Crystal & Space group & Functional & Result & experimental value \\
\hline
Ru & Fm-3m & PBE & average volume per atom 14.0 Å3/atom & Ru (P63/mmc): volume 13.57 Å³/atom (diffraction) \\
monoclinic Al2 As1 Ga2 N3 & #8 & PBE & distance from arsenic to the closest atom in its first coordination shell 2.292 angstrom; longest As–neighbour distance in the first coordination sphere 2.307 angstrom & - \\